First-principles data

Formula & Space group & System & Functional & Calculated widest gap near the Fermi level [eV] & Calculated gap between filled and empty levels [eV] & lab value \\
\hline
MgZn3O4 & Pm-3m & neutral Mg-on-Zn antisite, 32-atom cell & rev-vdW-DF2 & 1.291 & 1.291 & MgZn3O4 (alloy, P63mc): band gap 3.83 eV (film, optical absorption) \\
InAl3O6 & R3 & Pb substituting for In, 1 in 4 & DFT-PBEsol & 1.808 & 0.000 & - \\
In2SeS & P-6m2 & - & HSE06@PBE & 1.176 & 1.176 & - \\
Si$_3$Sn & P$\bar{4}$m2, tetragonal & Ga on the Si site (Ga$_{Si}$) (next to 4 Si), biaxial ε$_∥$ = +1.6% on (001), doping level 1/24 & DFT-r2SCAN & 0.563 & 0.000 & - \\
15R-SiC & R3m & - & DFT-PBE & 1.955 & 1.955 & band gap 3.05 eV (15R, indirect, exciton gap) \\
Al$_3$As$_5$GaIn & R3m, rhombohedral & Zn on the In site (Zn$_{In}$), 1 in every 4 substituted & RPBE & 0.516 & 0.000 & - \\
Cd$_2$MgS$_4$Zn & Pm, monoclinic & neutral Cd-on-Zn antisite defect (Cd$_{Zn}$), cell size N$_{atoms}$ = 32 & DFT-PBEsol & 1.651 & 1.651 & - \\
Sn3PbO4 & - & neutral Pb vacancy in a sheet, 32-atom cell & DFT-PBEsol & 1.924 & 0.800 & - \\
Al6PAs5 & Cm & neutral As vacancy (site 3 of 5), 24-atom cell & DFT-r2SCAN & 0.368 & 0.000 & - \\
I$_2$KNa & R$\bar{3}$m, rhombohedral & - & DFT (LDA) & 3.531 & 3.531 & - \\
Al$_2$GaIn$_2$P$_5$ & R3m, rhombohedral & Ge on the In site (Ge$_{In}$) (site 1 of 2), 1 in every 8 substituted & DFT-r2SCAN & 1.147 & 0.000 & - \\
RuSbAs & Pmn21 & under -1% of biaxial strain in the (010) plane (on the ordered crystal's own axes) & PBE0@PBE & 1.227 & 1.227 & - \\